DFT results

* rhombohedral In4SSe2Te [R3m]: PBE+D3(BJ) a-axis lattice constant 4.078 Å, cell length c 49.87 Å, ρ 5.389 g/cc, avg. NN distance rNN 2.681 Å
* hexagonal CrHfN2 [P-6]: GGA-PBE enthalpy of formation -0.99 eV per atom
* orthorhombic Pb3SSe2SnTe [Fmm2]: HSE (remark: doubtful: it includes the strain energy of another functional's geometry) energy relative to the Pmmm ordering 9.258 meV/atom
* orthorhombic ordered W0.5Mo0.5 [Imma], starting from the Imma phase: PET-MAD-S 1.6 (machine-learned potential) atomic volume 15.9 A^3/atom
* rhombohedral AlGaPSb [R3m]: LDA (remark: doubtful) electronic DOS in a window of about ±0.2 eV centered on the Fermi energy 0.037 states/eV per atom
* PbSnO3 [Amm2]: GGA-PBE theoretical band gap Eg 0.85 eV [lab value: PbSnO3 (Fd-3m): band gap 2.8 eV (powder, UV-vis diffuse reflectance)]
* CuRh2O4 [Fd-3m], +1.5% uniaxial strain along [110]: AM05 largest atomic spin magnetic moment 0.143 μ_B [lab value: unstrained CuRh2O4 (tetragonally distorted spinel, I41/amd): ordered moment 0.56 μB (powder, for Cu, 4 K, neutron scattering)]
* AlAsNP [P3m1], on the lattice of AlSbNP: rev-vdW-DF2 theoretical band gap Eg 0.80 eV
* orthorhombic AlAsInP [Pmm2], -3% (001) biaxial strain: PBE0 theoretical minimum direct energy gap 2.572 eV
* monoclinic GeMgN2 [P2_1/c], +2% (010) biaxial strain: GGA-PBE atomic volume 13.3 A^3/atom
* trigonal CoNiRu2 [P3m1]: PET-OMat-S (machine-learned potential) bulk modulus K 229 GPa
* MoTe2, freestanding sheet: GGA-PBEsol (remark: without LO-TO splitting) highest-frequency Γ mode without LO–TO splitting 295 cm^-1
* trigonal ordered Sn0.2Si0.8C [P3m1], +1.5% (11-20) biaxial strain: GW (G₀W₀@PBE) theoretical band gap Eg 1.16 eV
* monoclinic ordered PbS0.5Se0.5 [C2/m]: r²SCAN (remark: doubtful) hole effective mass (harmonic mean over directions) 0.146 mₑ
* rhombohedral Cu3Ni3Sn2 [R-3m], at a pressure of 10 GPa: PET-OMat-S (machine-learned potential) atomic volume 12.8 A^3/atom
* W3VS8 [Pmm2], +1.6% uniaxial strain along [100], other dimensions held: LDA electronic DOS in a window of about ±0.4 eV centered on the Fermi energy 0.234 states/eV per atom
* TaWMo2Se8 [P3m1], +1% biaxial strain in the (0001) plane: PBE+D3(BJ) a-axis lattice constant 3.350 Å, cell length c 25.30 Å, ρ 8.026 g/cc, avg. NN distance rNN 2.553 Å, minimum first-shell coordination distance d_min of Mo 2.542 Å, largest Mo–ligand distance in the first coordination shell 2.543 Å
* orthorhombic FeO4Ta [F222], uniaxial ε_[100] = +1.6%, ε⊥ = 0: PET-OMat-S (machine-learned potential) strain energy per atom 3.323 meV/atom, uniaxial normal stress (compression negative) 5.192 GPa
* cubic B6Co13Fe8Sm2 [Fm-3m]: GGA-PBE atomic volume 10.8 A^3/atom
* orthorhombic F2HNaZn [Pmmm]: LDA atomic volume 10.3 A^3/atom
* trigonal LaO6Sc2Y [P3m1]: GGA-PBEsol effective mass of electrons 1.04 mₑ
* monoclinic InN5Sc3Y [Cm], [010] axis strained uniaxially by +1.2%: r²SCAN effective mass of electrons 0.40 mₑ
* monoclinic S4WZr [P2/m]: GFN1-xTB (tight binding) (remark: doubtful: it relaxed to a cell whose proportions differ from the given one's by over 8%) atomic volume 19.0 A^3/atom
* hexagonal GeIr3Ni3Si2 [P-6], -2.25% (0001) biaxial strain: WC electronic DOS in a window of about ±0.2 eV centered on the Fermi energy 0.551 states/eV per atom